Simulation summary

crystal; space group; case; theory; remark; result; lab value
hexagonal BaAuSi; P6_3/mmc; -; r²SCAN; -; volume 27.2 Å³ per atom; -
orthorhombic Lu3InSe6; Fdd2; -; GGA-PBEsol; -; density 7.08 g/cm³; -
cubic platinum; Fm-3m; non-spin-polarized; r2SCAN+rVV10; -; "density 21.43 g/cm³; cohesive energy 6.12 eV/atom"; "Pt (Fm-3m): cohesive energy 565.7 kJ/mol; Pt (cubic, Fm-3m): density 21.5 g/cm³ (298 K)"
Ba in 10 nm of Ga19In17N36; -; -; HSE06 multiphonon and radiative capture coefficients in Shockley-Read-Hall statistics; -; log10 of the SRH lifetime -9.48 s; -
tetragonal NbZnGa; I4_1/amd; -; GGA-PBE; -; energy of formation -0.24 eV per atom; -
monoclinic CdGeS3; Cc; -; r²SCAN; -; "density 4.02 g/cm³; energy above competing phases 35 meV/atom; cohesive energy 3.30 eV/atom"; -
ThRhSb; F-43m; (100) surface, another cut; r2SCAN+rVV10; may be polar; surface energy 1.45 J/m²; -
orthorhombic ThNiSn; Pnma; -; r²SCAN; -; volume 21.9 Å³ per atom; ThNiSn (F-43m): volume 23.35 Å³/atom (diffraction)
zinc-blende gallium monophosphide; F-43m; (210) slab; r2SCAN+rVV10; -; "ionisation energy by the slab's functional 5.60 eV; electron affinity by the slab's functional 3.82 eV"; "GaP (F-43m): ionisation energy 6.01 eV; GaP (cubic, F-43m): electron affinity 4 eV"
InAs (ε = +0.5%); -; -; golden rule with model ε(q) on k·p from HSE with spin-orbit coupling, exact exchange interpolated by composition; -; "log10 of the direct electron Auger coefficient Cn -26.67 cm⁶/s; log10 of the direct hole Auger coefficient Cp -27.87 cm⁶/s"; -
AlInP2 (thickness 0.68 um, dopant conc. 1E+15 cm-3); -; -; PBE phonon scattering with HSE06-matched bands in an energy-diffusion equation; -; electrons' drift velocity at breakdown 0.598 10⁷ cm/s; -
orthorhombic ferrous disulfide; -; -; r²SCAN; -; energy of formation -0.52 eV per atom; formation enthalpy -169.4 kJ/mol (marcasite, 298 K)
BaAuGa; Pnma; -; r²SCAN; -; volume 25.9 Å³ per atom; -
orthorhombic zirconium diphosphide; Pnma; -; r²SCAN; -; energy of formation -1.08 eV per atom; -
GdOCl; R-3m; -; r2SCAN+rVV10; -; "density 5.82 g/cm³; energy above competing phases 44 meV/atom; cohesive energy 6.24 eV/atom"; -
tetragonal MnAu4; I4/m; -; r²SCAN; -; "largest atomic moment 4.29 μB; magnetisation 0.60 T; size of the spin polarisation at Fermi level 5 %"; ordered moment 4.15 μB (for Mn), saturation moment per atom 0.83 μB (Ni4Mo type, 0 K, ordered state)